Simulation summary

Formula  Symmetry  Case  Functional  Remark  Result  experimental value
cubic PtNiAuZn  F-43m, No. 216  -  PET-OMat-S (machine-learned potential)  -  lowest optical phonon frequency at Γ (imaginary shown as negative) 94.80 cm^-1  -
trigonal ordered Mg0.5Cd0.5Se0.75Te0.25  P3m1, No. 156  (0001)-plane biaxial strain: +3.6%, cell clamped out of plane  GGA-PBE  -  lowest optical phonon frequency at Γ (imaginary shown as negative) 32.66 cm^-1  -
orthorhombic V4CN3  Pmmm, No. 47  -  GFN1-xTB (tight binding)  -  lowest optical phonon frequency at Γ (imaginary shown as negative) 75.31 cm^-1  -
trigonal ordered Al0.5In0.5CuO2  P-3m1, No. 164  -  r2SCAN+D3(BJ)  -  lowest optical phonon frequency at Γ (imaginary shown as negative) 50.88 cm^-1  -
tetragonal ordered Sn0.5Si0.5C  P-4m2, No. 115  -  MACE-MPA-0 (machine-learned potential)  -  lowest optical phonon frequency at Γ (imaginary shown as negative) 199.2 cm^-1  -
WSeTe  -  sheet, +3% biaxial strain in its plane  MACE-MPA-0 (machine-learned potential)  -  lowest optical phonon frequency at Γ (imaginary shown as negative) 127.8 cm^-1  -
perovskite-type RbNbO3  Amm2, No. 38  -  GGA-PBEsol  -  lowest optical phonon frequency at Γ (imaginary shown as negative) 30.87 cm^-1  -
LiOH  P4/nmm  -  r2SCAN+D3(BJ)  -  lowest optical phonon frequency at Γ (imaginary shown as negative) 291.7 cm^-1; average high-frequency dielectric constant 2.246; direction-averaged n(0) 1.499; birefringence (ne − no) -0.028  refractive index 1.464 (at 589 nm)
rhombohedral Na2SbNbO6  R-3, No. 148  -  GGA-PBEsol  -  lowest optical phonon frequency at Γ (imaginary shown as negative) 73.35 cm^-1; average high-frequency dielectric constant 4.704; direction-averaged n(0) 2.169; birefringence (ne − no) 0.009  -
w-BN  -  ε_[1-100] = +2%, uniaxial  DFT-LDA  -  lowest optical phonon frequency at Γ (imaginary shown as negative) 472.2 cm^-1; average high-frequency dielectric constant 4.585  unstrained BN (phase not stated): electronic permittivity 4.5 (optical dielectric constant)
monoclinic ordered Hg0.25Zn0.75Se0.5Te0.5  Pm, No. 6  -  MACE-MPA-0 (machine-learned potential)  -  lowest optical phonon frequency at Γ (imaginary shown as negative) 31.42 cm^-1  -
2H-WSe2  P63/mmc, No. 194  +1% (0001) biaxial strain  PET-OMat-S+D3(BJ) (machine-learned potential)  -  lowest optical phonon frequency at Γ (imaginary shown as negative) 22.00 cm^-1  -
TiSe  P63/mmc  -1.2% biaxial strain in the (0001) plane  GGA-PBEsol  -  lowest optical phonon frequency at Γ (imaginary shown as negative) 176.6 cm^-1  -
Cd2STe  P3m1  +4.5% biaxial strain in the (0001) plane  MACE-MPA-0 (machine-learned potential)  -  lowest optical phonon frequency at Γ (imaginary shown as negative) 34.05 cm^-1  -
GeSiO4  Cmmm  +2% biaxial strain in the (001) plane, other dimensions held  PET-OMat-S (machine-learned potential)  -  lowest optical phonon frequency at Γ (imaginary shown as negative) 192.7 cm^-1  -
AgAl5S8  F-43m  -  GGA-PBE  -  lowest optical phonon frequency at Γ (imaginary shown as negative) 91.36 cm^-1  -
tetragonal ordered Sn0.5Ge0.5As  I-42d, No. 122  -  PET-MAD-S 1.6 (machine-learned potential)  doubtful: it relaxed to a cell whose proportions differ from the given one's by over 8%  lowest optical phonon frequency at Γ (imaginary shown as negative) 26.03 cm^-1  -
tetragonal BaPd2Sb2  P4/mmm, No. 123  -  PET-OMat-S (machine-learned potential)  -  lowest optical phonon frequency at Γ (imaginary shown as negative) 46.46 cm^-1  -
rhombohedral Fe2Ni3  R-3m, No. 166  -  EAM (force field)  -  lowest optical phonon frequency at Γ (imaginary shown as negative) 76.85 cm^-1  -
rhombohedral B2NP  R3m, No. 160  +1% (0001) biaxial strain  PET-MAD-S 1.6 (machine-learned potential)  -  lowest optical phonon frequency at Γ (imaginary shown as negative) 310.3 cm^-1  -
tetragonal RuNiSi4  P4/mmm, No. 123  -  PET-OMat-S (machine-learned potential)  -  lowest optical phonon frequency at Γ (imaginary shown as negative) 125.9 cm^-1  -
tetragonal NbP  I41md, No. 109  pressure: 2 GPa  GGA-PBE  -  lowest optical phonon frequency at Γ (imaginary shown as negative) 180.9 cm^-1  -
orthorhombic ordered Ba0.5Ca0.5SnO3  Amm2, No. 38  -  MACE-MPA-0 (machine-learned potential)  -  lowest optical phonon frequency at Γ (imaginary shown as negative) -86.90 cm^-1  -
HgBa2CuO4  P4/mmm  +3% biaxial strain in the (001) plane  r²SCAN  -  lowest optical phonon frequency at Γ (imaginary shown as negative) 52.55 cm^-1  -